Benchmark for CoSn2 (I4/mcm)

Lattice constant a: calculated: GGA-PBE 6.377 Å; GGA-PBEsol 6.278 Å; r²SCAN 6.311 Å | measured: 6.36 Å (CuAl2 type, X-ray diffraction); 6.361 Å (C16 (CuAl2 type), X-ray diffraction)
Volume: calculated: HISS 17.32 Å³/atom; GGA-PBE 18.59 Å³/atom; r²SCAN+rVV10 17.79 Å³/atom; HSE06 17.7 Å³/atom; vdW-DF3-opt1 18.06 Å³/atom; GGA-PBEsol 17.74 Å³/atom; BEEF-vdW 18.85 Å³/atom; LDA 17.32 Å³/atom; optB88-vdW 18.64 Å³/atom; SevenNet-0 (machine-learned potential) 18.58 Å³/atom; r²SCAN+SOC 18.01 Å³/atom; r²SCAN 18.05 Å³/atom; SCAN+rVV10 17.74 Å³/atom; SG4 17.68 Å³/atom | measured: 18.42 Å³/atom (diffraction)
Lattice constant c: calculated: r²SCAN 5.429 Å; GGA-PBEsol 5.399 Å; GGA-PBE 5.485 Å | measured: 5.452 Å (single crystal, 300 K, synchrotron single-crystal X-ray diffraction); 5.45 Å (CuAl2 type, X-ray diffraction); 5.452 Å (C16 (CuAl2 type), X-ray diffraction)